* monoclinic ordered Mg$_{0.5}$Cd$_{0.5}$Te [Cm, #8]: PBEsol compression modulus 39 GPa
* cubic intermetallic Sc$_4$Cu$_3$Au [Im$\bar{3}$m, #229]: PBEsol (remark: doubtful: the cell and its end members may not have kept one structure) energy of mixing ΔE$_{mix}$ (reference states: ScAu and ScCu, both in space group Pm$\bar{3}$m) 2.788 meV per atom
* AgCs$_2$SbCl$_6$ double perovskite [Fm$\bar{3}$m, #225]: PBEsol mean atomic volume 29.5 Å^3/atom [measured: volume 30.32 Å³/atom (213 K, diffraction)]
* tetragonal Al$_3$Sb$_2$As [I$\bar{4}$m2, #119]: PET-MAD-S 1.6 (machine-learned potential) (remark: without LO-TO splitting) ω$_{max}$(Γ) 350 cm^-1
* cubic BAs [F$\bar{4}$3m, #216], at 10 GPa: PBE+D3 mean atomic volume 12.9 Å^3/atom [measured: BAs (F-43m) at ambient pressure: volume 13.63 Å³/atom (diffraction)]
* Ti$_2$CGe MAX phase [P6$_3$/mmc, #194], at 6 GPa: r²SCAN mean atomic volume 12.9 Å^3/atom
* B1 ScAs: PBEsol electronic density of states near the Fermi level (within about 0.2 eV) 0.139 states/eV per atom, direction-averaged Drude plasma frequency 3.126 eV, ρ$_{0λ}$ averaged over transport directions 37.44 10⁻¹⁶ Ω m²
* trigonal intermetallic TiRu$_3$Al$_2$ [P$\bar{3}$m1, #164]: r²SCAN mean atomic volume 13.6 Å^3/atom
* hexagonal MgCuP (magnesium copper phosphide) [P6$_3$/mmc, #194]: PET-OMat-S (machine-learned potential) stiffness matrix element C44 14.50 GPa, ν$_H$ 0.360, longitudinal acoustic velocity (polycrystalline average) 5.444 km/s, transverse acoustic velocity v$_T$ in polycrystalline form 2.548 km/s, Debye temperature from elastic wave velocities 341.4 K
* wurtzite CdSe [P63mc], at 0.5 GPa: AM05 calculated minimum direct band gap 0.587 eV [measured: CdSe (P63mc) at ambient pressure: band gap 1.82 eV (8 K, wavelength-modulated reflectivity)]
* B3 BeTe: GW (G₀W₀@PBEsol) calculated minimum direct band gap 4.585 eV [measured: smallest direct gap 4.1 eV (298 K)]
* berndtite (SnS$_2$) [P$\bar{3}$m1, #164], +1.5% biaxial strain in the (0001) plane: GW (G₀W₀@PBE) (remark: doubtful: the cell may not be fully relaxed) calculated bandgap energy 1.94 eV [measured: unstrained SnS2 (CdI2 type, P-3m1): band gap 2.21 eV (single crystal, 300 K, indirect, allowed transitions, optical absorption)]